Relaxed structures from a DFT study of interstitial Pt in InSb (F-43m)

They can include metastable forms and reference structures, such as a clean host or a free molecule. Learned potentials proposed many of the starting structures, and made any amorphous part.

A periodic cell (In27PtSb27, charge +4), relaxed in r2SCAN+rVV10 with forces of up to 0.11 eV/Å left:
55
Lattice="9.7811 0 -9.7811 0 9.7811 -9.7811 9.7811 9.7811 0" pbc="T T T"
Sb 14.716 14.612 -17.99
Sb 17.95 17.867 -17.957
Sb 11.442 11.397 -17.944
Sb 11.411 8.134 -14.668
Sb 14.723 11.329 -14.735
Sb 8.183 11.44 -14.671
Sb 17.984 14.618 -14.726
Sb 11.383 14.69 -14.56
Sb 14.598 18.013 -14.624
Pt 13.769 15.551 -13.764
In 16.402 16.325 -13.175
In 9.753 9.773 -13.057
In 13.104 12.894 -13.068
In 13.04 6.539 -13.04
Sb 17.943 11.4 -11.455
Sb 11.418 4.894 -11.419
Sb 8.116 8.134 -11.404
Sb 14.668 8.136 -11.416
Sb 4.904 11.406 -11.409
Sb 11.399 11.373 -11.403
Sb 8.142 14.623 -11.41
Sb 14.56 14.677 -11.365
Sb 11.362 17.952 -11.359
In 9.745 0.046 -9.751
In 6.602 3.289 -9.81
In 9.782 6.544 -9.796
In 6.487 9.794 -9.761
In 9.777 13.047 -9.766
In 3.189 6.573 -9.723
In 13.064 9.778 -9.749
Sb 8.17 11.37 -8.163
Sb 14.685 11.43 -8.173
Sb 8.16 4.921 -8.145
Sb 4.898 8.125 -8.141
Sb 11.393 8.131 -8.129
Sb 11.416 14.627 -8.137
In 6.63 0.033 -6.601
In 9.824 3.292 -6.58
In 13.181 6.555 -6.632
In 3.271 3.26 -6.503
In 0.037 6.522 -6.526
In 6.493 6.525 -6.492
In 3.241 9.761 -6.525
In 9.766 9.789 -6.477
In 6.534 13.034 -6.534
Sb 4.883 4.872 -4.884
Sb 8.144 8.118 -4.893
Sb 11.414 11.404 -4.9
In 0.029 3.277 -3.251
In 6.503 3.266 -3.266
In 3.183 0.055 -3.173
In 9.73 6.57 -3.177
In 6.52 9.766 -3.248
In 3.245 3.269 -0.028
In 6.521 6.517 -0.037

A periodic cell (In27PtSb27, charge +2), relaxed in r2SCAN+rVV10:
55
Lattice="9.7811 0 -9.7811 0 9.7811 -9.7811 9.7811 9.7811 0" pbc="T T T"
Sb 14.677 14.614 -17.973
Sb 11.434 11.373 -17.945
Sb 17.951 17.853 -17.95
In 13.119 16.301 -16.375
In 13.039 9.766 -16.285
In 16.294 13.054 -16.288
Sb 11.406 8.139 -14.651
Sb 8.168 11.408 -14.676
Sb 14.682 11.373 -14.681
Sb 17.974 14.616 -14.674
Sb 14.657 17.977 -14.659
Sb 11.352 14.681 -14.601
Pt 13.765 15.544 -13.756
In 6.596 6.524 -13.117
In 9.771 9.776 -13.039
In 16.285 9.765 -13.038
In 13.049 12.953 -13.043
Sb 11.409 4.889 -11.408
Sb 8.115 8.137 -11.394
Sb 14.654 8.14 -11.403
Sb 4.906 11.414 -11.422
Sb 11.375 11.398 -11.374
Sb 17.942 11.376 -11.438
Sb 8.146 14.666 -11.428
Sb 11.405 17.945 -11.408
Sb 14.603 14.682 -11.345
In 6.586 3.254 -9.814
In 9.786 6.532 -9.79
In 6.516 9.809 -9.77
In 13.04 9.775 -9.766
In 19.555 9.779 -9.778
In 9.77 13.089 -9.765
In 3.24 6.592 -9.743
Sb 8.153 4.893 -8.151
Sb 14.679 11.405 -8.168
Sb 11.394 8.13 -8.117
Sb 4.908 8.164 -8.128
Sb 8.153 11.42 -8.148
Sb 11.43 14.667 -8.143
In 6.611 0.019 -6.606
In 9.817 3.252 -6.583
In 3.287 3.267 -6.526
In 0.03 6.507 -6.501
In 6.521 6.517 -6.517
In 9.778 9.805 -6.512
Sb 4.891 4.889 -4.889
Sb 8.128 8.165 -4.907
Sb 11.426 11.415 -4.906
In 6.527 3.267 -3.28
In 3.263 6.519 -3.257
In 3.247 0.039 -3.244
In 0.039 3.244 -3.249
In 9.744 6.59 -3.243
In 3.251 3.244 -0.035
In 6.505 6.507 -0.026

A periodic cell (In27PtSb27, charge +2, net moment 2 μB), relaxed in r2SCAN+rVV10 with forces of up to 0.11 eV/Å left:
55
Lattice="9.7811 0 -9.7811 0 9.7811 -9.7811 9.7811 9.7811 0" pbc="T T T"
Sb 11.439 11.383 -17.953
Sb 14.692 14.629 -17.975
Sb 17.957 17.872 -17.956
In 6.607 9.791 -16.372
In 13.033 9.767 -16.29
In 16.295 13.047 -16.293
Sb 11.411 8.143 -14.658
Sb 8.176 11.421 -14.675
Sb 14.691 11.369 -14.696
Sb 17.974 14.63 -14.694
Sb 14.645 18.003 -14.655
Sb 11.363 14.69 -14.61
Pt 13.779 15.545 -13.774
In 6.595 6.521 -13.112
In 13.042 6.523 -13.037
In 9.763 9.772 -13.039
In 16.29 9.769 -13.035
In 13.062 12.943 -13.044
Sb 11.414 4.889 -11.413
Sb 8.125 8.141 -11.396
Sb 14.659 8.146 -11.41
Sb 4.905 11.41 -11.419
Sb 11.386 11.399 -11.39
Sb 17.953 11.384 -11.446
Sb 8.139 14.658 -11.418
Sb 14.607 14.683 -11.353
Sb 11.401 17.938 -11.402
In 6.592 3.248 -9.803
In 9.781 6.528 -9.785
In 6.507 9.802 -9.763
In 13.041 9.776 -9.76
In 19.554 9.779 -9.774
In 9.769 13.072 -9.765
In 3.221 6.569 -9.735
Sb 8.157 4.902 -8.151
Sb 8.156 11.411 -8.151
Sb 14.682 11.416 -8.172
Sb 11.394 8.139 -8.131
Sb 4.9 8.151 -8.138
Sb 11.422 14.657 -8.139
In 9.81 3.25 -6.58
In 13.121 6.529 -6.597
In 3.279 3.262 -6.518
In 0.03 6.511 -6.507
In 6.511 6.523 -6.511
In 9.771 9.8 -6.501
Sb 4.891 4.885 -4.889
Sb 8.14 8.15 -4.901
Sb 11.424 11.411 -4.905
In 0.031 3.256 -3.254
In 6.519 3.263 -3.271
In 3.227 0.033 -3.223
In 9.737 6.567 -3.218
In 3.254 3.253 -0.026
In 6.508 6.514 -0.025

A periodic cell (In27PtSb27), relaxed in r2SCAN+rVV10 with forces of up to 0.12 eV/Å left:
55
Lattice="9.7811 0 -9.7811 0 9.7811 -9.7811 9.7811 9.7811 0" pbc="T T T"
Sb 14.682 14.66 -17.96
Sb 17.959 17.895 -17.96
Sb 11.43 11.393 -17.948
In 16.284 13.056 -16.278
In 16.349 19.533 -16.349
Sb 11.411 8.153 -14.668
Sb 8.146 11.398 -14.677
Sb 14.676 11.392 -14.668
Sb 11.351 14.681 -14.669
Sb 17.953 14.664 -14.676
Sb 14.654 17.984 -14.673
Pt 13.797 15.539 -13.79
In 6.57 6.516 -13.052
In 13.04 6.518 -13.038
In 9.784 9.786 -13.038
In 13.06 12.997 -13.035
Sb 11.408 4.894 -11.408
Sb 8.142 8.163 -11.407
Sb 14.666 8.153 -11.411
Sb 4.896 11.414 -11.415
Sb 11.402 11.427 -11.402
Sb 17.949 11.393 -11.432
Sb 8.149 14.669 -11.417
Sb 11.422 17.923 -11.419
Sb 14.673 14.7 -11.338
In 6.562 3.219 -9.782
In 3.251 6.543 -9.752
In 9.777 6.528 -9.78
In 6.52 9.793 -9.77
In 13.039 9.784 -9.78
In 9.773 13.053 -9.769
In 9.798 19.548 -9.796
Sb 8.152 4.891 -8.154
Sb 4.899 8.158 -8.139
Sb 11.405 8.157 -8.145
Sb 8.143 11.425 -8.135
Sb 14.677 11.4 -8.149
Sb 11.418 14.668 -8.144
In 9.778 3.217 -6.56
In 13.049 6.497 -6.577
In 3.272 3.256 -6.52
In 0.019 6.508 -6.514
In 6.523 6.516 -6.517
In 3.267 9.772 -6.512
In 9.778 9.788 -6.514
Sb 4.891 4.892 -4.889
Sb 8.149 8.152 -4.894
Sb 11.416 11.417 -4.895
In 3.252 0.014 -3.251
In 0.014 3.26 -3.266
In 6.523 3.256 -3.266
In 9.77 6.534 -3.251
In 6.52 9.767 -3.264
In 3.266 3.258 -0.014
In 6.517 6.51 -0.021

A periodic cell (In27PtSb27, charge +1, net moment 1 μB), relaxed in r2SCAN+rVV10 with forces of up to 0.12 eV/Å left:
55
Lattice="9.7811 0 -9.7811 0 9.7811 -9.7811 9.7811 9.7811 0" pbc="T T T"
Sb 14.676 14.631 -17.967
Sb 17.952 17.868 -17.951
Sb 11.434 11.38 -17.95
In 13.099 16.297 -16.361
In 13.039 9.765 -16.285
In 16.289 13.049 -16.287
Sb 11.405 8.146 -14.654
Sb 8.171 11.411 -14.677
Sb 14.675 11.384 -14.677
Sb 17.968 14.63 -14.676
Sb 14.672 17.989 -14.67
Sb 11.354 14.69 -14.623
Pt 13.775 15.55 -13.766
In 6.584 6.514 -13.094
In 9.77 9.773 -13.031
In 16.285 9.766 -13.039
In 13.048 12.967 -13.039
Sb 11.41 4.89 -11.41
Sb 8.121 8.144 -11.396
Sb 14.655 8.147 -11.404
Sb 4.904 11.413 -11.425
Sb 11.382 11.411 -11.383
Sb 17.949 11.38 -11.439
Sb 8.143 14.67 -11.424
Sb 11.411 17.942 -11.412
Sb 14.626 14.689 -11.348
In 6.581 3.244 -9.808
In 9.785 6.528 -9.785
In 6.514 9.801 -9.767
In 13.032 9.775 -9.767
In 9.768 13.077 -9.766
In 9.778 19.551 -9.779
In 3.241 6.571 -9.747
Sb 8.155 4.895 -8.152
Sb 14.682 11.409 -8.17
Sb 11.398 8.141 -8.123
Sb 4.9 8.162 -8.133
Sb 8.15 11.423 -8.145
Sb 11.426 14.668 -8.142
In 6.599 0.011 -6.592
In 9.813 3.245 -6.574
In 3.285 3.26 -6.527
In 0.026 6.503 -6.502
In 6.521 6.517 -6.518
In 9.774 9.798 -6.51
Sb 4.891 4.891 -4.889
Sb 8.133 8.163 -4.899
Sb 11.428 11.413 -4.905
In 3.253 0.022 -3.251
In 0.034 3.243 -3.258
In 6.529 3.26 -3.278
In 3.261 6.516 -3.258
In 9.749 6.572 -3.241
In 3.257 3.244 -0.03
In 6.505 6.505 -0.023

A periodic cell (In27PtSb27, charge +3, net moment 1 μB), relaxed in r2SCAN+rVV10 with forces of up to 0.11 eV/Å left:
55
Lattice="9.7811 0 -9.7811 0 9.7811 -9.7811 9.7811 9.7811 0" pbc="T T T"
Sb 14.706 14.613 -17.981
Sb 17.946 17.866 -17.95
Sb 11.436 11.397 -17.94
In 13.162 16.323 -16.398
Sb 11.405 8.135 -14.666
Sb 14.707 11.343 -14.716
Sb 8.179 11.43 -14.67
Sb 17.976 14.616 -14.711
Sb 11.379 14.688 -14.577
Sb 14.628 18.008 -14.643
Pt 13.774 15.556 -13.768
In 16.391 16.317 -13.158
In 13.089 12.918 -13.059
In 13.043 6.534 -13.043
In 9.762 9.772 -13.05
Sb 11.413 4.897 -11.415
Sb 8.111 8.134 -11.404
Sb 14.664 8.138 -11.408
Sb 4.897 11.409 -11.413
Sb 11.396 11.38 -11.395
Sb 17.939 11.399 -11.449
Sb 8.143 14.635 -11.412
Sb 14.585 14.682 -11.364
Sb 11.372 17.954 -11.367
In 9.747 0.04 -9.754
In 6.593 3.283 -9.809
In 9.786 6.546 -9.795
In 6.492 9.793 -9.768
In 13.056 9.776 -9.755
In 9.776 13.05 -9.771
In 3.207 6.569 -9.738
Sb 8.165 11.376 -8.159
Sb 14.684 11.423 -8.17
Sb 8.158 4.917 -8.146
Sb 4.892 8.135 -8.139
Sb 11.397 8.132 -8.119
Sb 11.418 14.634 -8.143
In 6.621 0.038 -6.599
In 9.821 3.286 -6.574
In 3.276 3.26 -6.511
In 0.034 6.512 -6.523
In 6.504 6.525 -6.501
In 3.244 9.761 -6.522
In 9.771 9.787 -6.484
In 6.531 13.031 -6.531
Sb 4.884 4.878 -4.884
Sb 8.14 8.13 -4.887
Sb 11.415 11.407 -4.897
In 0.032 3.27 -3.254
In 6.511 3.265 -3.269
In 6.517 9.765 -3.251
In 3.203 0.043 -3.2
In 9.745 6.568 -3.197
In 3.248 3.266 -0.03
In 6.517 6.513 -0.033

A periodic cell (In27PtSb27), relaxed in r2SCAN+rVV10 with forces of up to 0.15 eV/Å left:
55
Lattice="9.7811 0 -9.7811 0 9.7811 -9.7811 9.7811 9.7811 0" pbc="T T T"
In 16.312 16.313 -19.555
Sb 11.502 11.335 -18.017
Sb 17.966 17.945 -17.963
Sb 14.691 14.672 -17.95
In 9.874 12.915 -16.354
In 16.314 13.067 -16.287
Sb 11.388 14.714 -14.789
Sb 11.448 8.163 -14.701
Sb 8.186 11.401 -14.709
Sb 14.621 11.477 -14.676
Sb 17.965 14.696 -14.685
Sb 14.7 17.946 -14.722
In 6.547 6.556 -13.075
In 9.808 9.779 -13.069
In 9.781 3.267 -13.039
In 12.978 13.112 -13.026
In 16.153 9.887 -12.913
Sb 4.957 11.433 -11.485
Sb 11.467 17.934 -11.476
Sb 11.452 4.872 -11.431
Sb 8.198 8.147 -11.431
Sb 14.612 8.136 -11.363
Sb 11.39 11.434 -11.417
Sb 17.932 11.452 -11.378
Sb 8.149 14.68 -11.392
Sb 14.702 14.693 -11.444
In 3.289 6.525 -9.815
In 9.844 6.511 -9.809
In 6.575 9.81 -9.835
In 12.995 9.804 -9.757
In 3.328 13.023 -9.821
In 9.768 13.047 -9.769
In 6.52 3.321 -9.732
Sb 4.951 8.154 -8.218
Sb 14.666 11.428 -8.159
Sb 11.43 14.686 -8.185
Sb 8.299 4.885 -8.134
Sb 11.379 8.168 -8.132
Sb 8.146 11.428 -8.143
In 13.065 6.544 -6.571
In 16.328 9.796 -6.564
In 0.035 6.534 -6.547
In 6.463 6.544 -6.503
In 3.335 9.753 -6.544
In 9.749 9.789 -6.501
In 13.013 13.032 -6.535
Pt 8.963 5.98 -5.709
Sb 4.859 4.879 -4.919
Sb 11.395 11.418 -4.9
Sb 8.04 8.336 -4.843
In 3.304 0.028 -3.315
In 6.585 3.31 -3.332
In 3.264 6.514 -3.282
In 9.71 6.593 -3.206
In 9.81 9.756 -0.068

A periodic cell (In27PtSb27), relaxed in r2SCAN+rVV10 with forces of up to 0.20 eV/Å left:
55
Lattice="9.7811 0 -9.7811 0 9.7811 -9.7811 9.7811 9.7811 0" pbc="T T T"
In 9.79 9.761 -19.514
In 16.282 16.315 -19.521
Sb 11.38 11.439 -17.892
Sb 14.673 14.661 -17.889
Sb 17.97 17.884 -17.889
In 6.575 9.803 -16.326
In 13.059 16.284 -16.255
In 12.993 9.825 -16.218
In 9.768 13.044 -16.23
In 16.34 13.173 -16.134
Sb 14.739 17.931 -14.698
Sb 11.374 8.183 -14.609
Sb 8.131 11.421 -14.621
Sb 14.683 11.439 -14.629
Sb 11.415 14.676 -14.625
Sb 18.149 14.653 -14.457
In 3.345 9.703 -12.994
In 9.76 9.818 -12.975
In 6.499 13.042 -12.99
In 13.039 13.037 -12.996
In 9.771 16.295 -13.005
In 6.433 6.638 -12.89
Pt 8.921 6.13 -12.145
Sb 11.235 4.87 -11.604
Sb 14.648 8.107 -11.423
Sb 17.96 11.348 -11.421
Sb 11.404 11.433 -11.367
Sb 4.761 11.519 -11.368
Sb 8.13 14.68 -11.372
Sb 14.634 14.682 -11.367
Sb 11.412 17.925 -11.387
Sb 8.037 8.456 -11.239
In 6.619 3.317 -9.842
In 13.081 9.797 -9.799
In 12.883 3.41 -9.741
In 3.225 6.509 -9.736
In 9.678 6.613 -9.651
In 9.758 13.047 -9.741
In 6.29 9.965 -9.569
Sb 11.482 8.127 -8.172
Sb 14.764 11.424 -8.224
Sb 8.138 4.89 -8.067
Sb 4.8 8.14 -8.051
Sb 11.419 14.637 -8.111
Sb 8.123 11.488 -8.046
In 9.746 9.69 -6.599
In 13.1 12.979 -6.566
In 0.043 6.483 -6.456
In 6.48 6.506 -6.47
Sb 11.556 11.178 -5.032
Sb 4.865 4.849 -4.879
Sb 8.144 8.129 -4.88
In 9.924 12.695 -3.376
In 3.228 6.487 -3.28
In 6.501 9.747 -3.248

A periodic cell (In27PtSb27, charge +2), relaxed in r2SCAN+rVV10 with forces of up to 0.13 eV/Å left:
55
Lattice="9.7811 0 -9.7811 0 9.7811 -9.7811 9.7811 9.7811 0" pbc="T T T"
Sb 17.922 17.889 -17.964
Sb 11.435 11.427 -17.928
Sb 14.685 14.689 -17.939
In 9.767 13.015 -16.309
In 19.536 16.284 -16.3
Sb 11.386 8.132 -14.7
Sb 8.138 11.376 -14.701
Sb 14.639 11.411 -14.712
Sb 11.408 14.645 -14.719
Sb 17.923 14.612 -14.671
Sb 14.656 17.908 -14.713
In 13.019 6.541 -13.065
In 9.77 9.767 -13.067
In 6.53 13.01 -13.067
In 13.015 13.031 -13.068
In 16.299 16.308 -13.072
In 9.805 3.344 -12.964
Sb 11.39 11.399 -11.451
Sb 14.621 14.701 -11.468
Sb 11.335 17.881 -11.523
Sb 11.439 4.922 -11.371
Sb 8.14 8.136 -11.442
Sb 14.636 8.149 -11.431
Sb 17.823 11.344 -11.431
Sb 4.914 11.422 -11.394
Sb 8.127 14.646 -11.437
In 6.502 3.411 -9.779
In 3.265 6.585 -9.782
In 9.783 6.575 -9.785
In 6.542 9.777 -9.804
In 13.039 9.821 -9.812
In 9.774 13.031 -9.824
In 3.278 13.054 -9.779
In 9.75 0.083 -9.72
Sb 4.898 8.17 -8.164
Sb 11.425 8.18 -8.179
Sb 8.143 11.416 -8.185
Sb 14.671 11.438 -8.185
Sb 11.371 14.696 -8.21
Sb 8.192 4.912 -8.146
In 3.312 3.423 -6.572
In 13.011 6.526 -6.559
In 9.772 9.793 -6.572
In 16.286 9.797 -6.569
In 6.528 6.546 -6.545
In 3.24 9.767 -6.531
In 6.509 13.029 -6.549
Sb 11.413 11.416 -4.98
Sb 4.928 4.92 -4.865
Sb 8.153 8.165 -4.925
In 3.34 0.093 -3.318
In 9.717 6.454 -3.347
In 6.449 9.746 -3.331
Pt 10.473 10.464 -2.593
In 6.504 6.527 -0.056

A periodic cell (In64PtSb64, charge +2), relaxed in r2SCAN+rVV10:
129
Lattice="-13.0415 0 13.0415 0 13.0415 13.0415 -13.0415 13.0415 0" pbc="T T T"
In -6.513 3.271 3.239
In -9.763 6.534 3.249
In -13.041 9.796 3.271
In -9.788 13.056 3.277
Sb -4.888 4.887 4.885
Sb -8.145 8.155 4.889
Sb -11.411 11.413 4.902
Sb -14.668 14.66 4.887
In -6.432 0.025 6.428
In -9.766 3.274 6.51
In -3.24 3.273 6.507
In -13.015 6.517 6.511
In -6.514 6.528 6.511
In -16.265 9.761 6.519
In -9.775 9.785 6.518
In -13.047 13.037 6.526
In -9.777 16.273 6.518
Sb -8.144 4.897 8.142
Sb -11.4 8.148 8.144
Sb -4.891 8.155 8.143
Sb -8.146 11.408 8.144
Sb -14.646 17.951 8.141
Sb -14.671 11.398 8.159
Sb -17.92 14.665 8.155
Sb -11.415 14.658 8.153
In -19.488 9.789 9.706
In -9.791 0.048 9.789
In -13.034 3.267 9.777
In -6.512 3.276 9.764
In -16.252 6.501 9.776
In -9.774 6.524 9.773
In -3.25 6.537 9.762
In -13.025 9.777 9.774
In -6.519 9.785 9.774
In -16.308 13.021 9.785
In -9.775 13.037 9.774
In -3.279 13.056 9.786
In -13.044 16.3 9.769
In -6.519 16.273 9.777
In -9.779 19.48 9.775
Sb -11.405 4.892 11.402
Sb -8.145 8.148 11.399
Sb -14.66 8.15 11.406
Sb -17.963 11.401 11.432
Sb -11.404 11.407 11.404
Sb -4.902 11.412 11.41
Sb -21.183 14.692 11.406
Sb -14.678 14.664 11.41
Sb -8.155 14.659 11.413
Sb -17.913 17.933 11.39
Sb -11.44 17.925 11.442
Sb -14.686 21.206 11.41
In -13.045 0.018 13.041
In -16.29 3.252 13.04
In -9.781 3.269 13.032
In -19.491 6.505 13.009
In -13.034 6.52 13.031
In -6.512 6.519 13.015
In -16.287 9.784 13.032
In -9.775 9.778 13.025
In -3.271 9.796 13.039
In -13.029 13.046 13.03
In -6.527 13.037 13.045
In -16.296 16.313 13.033
In -9.771 16.298 13.045
In -22.845 9.843 13.076
In -19.579 13.066 13.05
In -13.052 19.606 13.051
Sb -21.173 17.919 14.647
Sb -8.142 17.95 14.645
Sb -14.667 4.888 14.663
Sb -11.408 8.149 14.658
Sb -17.924 8.161 14.669
Sb -21.189 11.434 14.699
Sb -14.665 11.42 14.663
Sb -8.159 11.399 14.67
Sb -24.445 14.671 14.666
Sb -17.923 14.677 14.668
Sb -11.409 14.664 14.678
Sb -4.889 14.661 14.666
Sb -14.666 17.936 14.667
Sb -17.923 21.172 14.652
Sb -11.412 21.205 14.687
Sb -14.665 24.447 14.665
In -13.043 3.252 16.285
In -16.294 6.52 16.292
In -9.777 6.502 16.251
In -19.558 9.785 16.304
In -13.035 9.783 16.284
In -6.52 9.762 16.264
In -16.295 13.048 16.296
In -9.788 13.02 16.308
In -3.25 13.041 16.288
In -19.556 16.308 16.3
In -13.033 16.311 16.295
In -16.302 19.562 16.302
Sb -14.671 8.16 17.923
Sb -17.926 11.413 17.925
Sb -21.178 14.667 17.93
Sb -14.667 14.677 17.923
Sb -8.157 14.665 17.918
Sb -24.417 17.901 17.903
Sb -17.935 17.933 17.936
Sb -11.391 17.933 17.912
Sb -21.179 21.151 17.89
Sb -14.652 21.172 17.923
Sb -17.904 24.391 17.905
Sb -11.431 11.398 17.96
In -13.007 6.507 19.487
In -9.71 9.784 19.487
In -16.305 9.785 19.557
In -19.559 13.037 19.558
In -13.05 13.063 19.575
In -16.3 16.307 19.556
In -19.574 19.565 19.575
Sb -14.7 11.434 21.187
Sb -17.931 14.667 21.178
Sb -11.407 14.691 21.18
Sb -21.185 17.888 21.184
Sb -14.647 17.92 21.172
Sb -24.517 21.203 21.244
Sb -17.889 21.152 21.179
Sb -21.193 24.52 21.191
Pt -22.09 22.07 22.095
In -13.076 9.844 22.842
Sb -14.669 14.672 24.442
Sb -17.905 17.903 24.416
Sb -21.243 21.203 24.518
Sb -24.453 24.482 24.454

A periodic cell (In64PtSb64, charge +1, net moment 1 μB), relaxed in r2SCAN+rVV10:
129
Lattice="-13.0415 0 13.0415 0 13.0415 13.0415 -13.0415 13.0415 0" pbc="T T T"
In -9.803 9.826 0.034
In -6.513 3.267 3.244
In -9.766 6.528 3.253
In -13.042 9.791 3.271
In -9.786 13.052 3.276
Sb -4.885 4.889 4.884
Sb -8.144 8.154 4.889
Sb -11.411 11.413 4.901
Sb -14.666 14.665 4.886
In -6.44 0.013 6.44
In -9.768 3.266 6.514
In -3.243 3.269 6.511
In -13.019 6.516 6.512
In -6.513 6.523 6.513
In -16.269 9.763 6.52
In -9.774 9.782 6.519
In -13.045 13.038 6.526
In -6.516 13.034 6.517
In -9.776 16.275 6.519
Sb -8.144 4.896 8.143
Sb -11.401 8.149 8.145
Sb -4.89 8.155 8.144
Sb -8.146 11.41 8.146
Sb -14.65 17.946 8.145
Sb -14.669 11.403 8.159
Sb -17.92 14.669 8.153
Sb -11.414 14.665 8.155
In -19.497 9.781 9.73
In -9.791 0.036 9.79
In -13.034 3.265 9.779
In -6.515 3.268 9.769
In -16.258 6.505 9.773
In -9.774 6.521 9.774
In -3.253 6.53 9.766
In -13.028 9.777 9.776
In -6.518 9.783 9.775
In -0.033 9.828 9.802
In -16.306 13.027 9.784
In -9.776 13.038 9.776
In -3.276 13.052 9.785
In -13.041 16.302 9.776
In -6.52 16.276 9.774
In -9.778 19.492 9.778
Sb -11.406 4.894 11.405
Sb -8.145 8.149 11.401
Sb -14.662 8.153 11.407
Sb -17.956 11.409 11.426
Sb -11.405 11.411 11.405
Sb -4.901 11.415 11.41
Sb -21.186 14.689 11.409
Sb -14.676 14.667 11.409
Sb -8.156 14.667 11.413
Sb -17.917 17.932 11.395
Sb -11.435 17.937 11.438
Sb -14.688 21.204 11.414
In -13.04 0.011 13.038
In -16.289 3.251 13.039
In -9.781 3.267 13.034
In -19.496 6.493 13.018
In -13.035 6.521 13.033
In -6.513 6.518 13.02
In -16.291 9.786 13.034
In -9.776 9.778 13.028
In -3.272 9.792 13.041
In -13.031 13.046 13.034
In -6.527 13.04 13.043
In -16.297 16.308 13.036
In -9.777 16.302 13.043
In -19.578 13.06 13.052
In -13.056 19.598 13.055
Sb -21.174 17.922 14.65
Sb -14.666 4.89 14.664
Sb -17.924 8.159 14.668
Sb -11.408 8.153 14.661
Sb -21.192 11.429 14.695
Sb -14.664 11.42 14.665
Sb -8.159 11.405 14.669
Sb -24.444 14.671 14.666
Sb -17.925 14.678 14.669
Sb -11.407 14.668 14.676
Sb -4.886 14.665 14.666
Sb -14.671 17.936 14.673
Sb -8.143 17.945 14.652
Sb -17.925 21.178 14.657
Sb -11.413 21.202 14.689
Sb -14.662 24.448 14.663
In -13.041 3.252 16.287
In -16.294 6.52 16.295
In -9.773 6.507 16.258
In -19.558 9.782 16.302
In -13.034 9.786 16.291
In -6.521 9.765 16.268
In -16.296 13.046 16.297
In -9.784 13.027 16.308
In -3.247 13.04 16.287
In -19.557 16.307 16.302
In -13.034 16.307 16.297
In -16.306 19.56 16.306
Sb -14.667 8.159 17.925
Sb -17.925 11.412 17.925
Sb -21.179 14.668 17.931
Sb -14.668 14.678 17.925
Sb -8.15 14.668 17.921
Sb -24.417 17.905 17.903
Sb -17.94 17.937 17.94
Sb -11.393 17.93 17.918
Sb -21.181 21.164 17.894
Sb -14.656 21.176 17.925
Sb -17.901 24.4 17.902
Sb -11.424 11.409 17.955
In -13.014 6.496 19.495
In -9.731 9.781 19.499
In -16.301 9.783 19.558
In -13.051 13.059 19.576
In -16.302 16.306 19.556
In -19.578 19.569 19.577
Sb -14.694 11.429 21.191
Sb -17.93 14.668 21.179
Sb -11.409 14.688 21.185
Sb -21.188 17.896 21.187
Sb -14.649 17.922 21.174
Sb -24.518 21.205 21.229
Sb -17.893 21.163 21.181
Sb -21.187 24.527 21.189
Pt -22.082 22.071 22.089
Sb -14.667 14.671 24.444
Sb -17.904 17.906 24.417
Sb -21.226 21.204 24.521
Sb -24.451 24.471 24.453
